We ran the RPA on formation and cohesion (on r2SCAN's orbitals) on D022 VAl3 (I4/mmm) and found that its RPA energy of formation ΔE<sub>f</sub> is -0.31 eV/atom. In the lab, it shows a formation enthalpy of -111 kJ/mol (at 298 K, by calorimetry).

We ran the RPA on formation and cohesion (on r2SCAN's orbitals) on PrRbB<sub>12</sub> (Fm-3m) and found that its RPA energy of formation ΔE<sub>f</sub> is -0.28 eV/atom.

We ran the RPA on formation and cohesion (on r2SCAN's orbitals) on Cu<sub>8</sub>BaP<sub>4</sub> (I4/m) and found that its RPA energy of formation ΔE<sub>f</sub> is -0.32 eV/atom and its E<sub>coh</sub> (RPA) is 3.49 eV/atom.

We ran the RPA on formation and cohesion (on r2SCAN's orbitals) on AgAc (Pm-3m) and found that its RPA energy of formation ΔE<sub>f</sub> is -0.19 eV/atom and its E<sub>coh</sub> (RPA) is 3.50 eV/atom.

When HgTe (mercury telluride) (F-43m) is calculated with the RPA on formation and cohesion (on r2SCAN's orbitals), the RPA energy of formation ΔE<sub>f</sub> is -0.17 eV/atom and the E<sub>coh</sub> (RPA) is 1.47 eV/atom. Measurements on HgTe (F-43m) find a formation enthalpy of -33.9 kJ/mol, or -0.176 eV/atom (298 K) and a cohesive energy of 1.65 eV per atom.

We ran the RPA on formation and cohesion (on r2SCAN's orbitals) on KCsGeS<sub>3</sub> (C2/m) and found that its RPA energy of formation ΔE<sub>f</sub> is -1.15 eV/atom.

When Sn<sub>7</sub>Rh<sub>12</sub>Ca<sub>2</sub> (P-6) is calculated with the RPA on formation and cohesion (on r2SCAN's orbitals) (remark: from white Sn), the RPA energy of formation ΔE<sub>f</sub> is -0.48 eV/atom.

We ran the RPA on formation and cohesion (on r2SCAN's orbitals) on GaNb<sub>3</sub>N (Cmcm) and found that its RPA energy of formation ΔE<sub>f</sub> is -0.77 eV/atom and its E<sub>coh</sub> (RPA) is 6.45 eV/atom.

When InN (indium nitride) is calculated with the RPA on formation and cohesion (on r2SCAN's orbitals) (remark: from fcc In), the RPA energy of formation ΔE<sub>f</sub> is -0.04 eV/atom. In the lab, InN (P63mc) shows a formation enthalpy of -21 kJ/mol, or -0.109 eV/atom (wurtzite, 298 K).

When C40 tantalum digermanide is calculated with the RPA on formation and cohesion (on r2SCAN's orbitals), the RPA energy of formation ΔE<sub>f</sub> is -0.24 eV/atom and the E<sub>coh</sub> (RPA) is 5.51 eV/atom.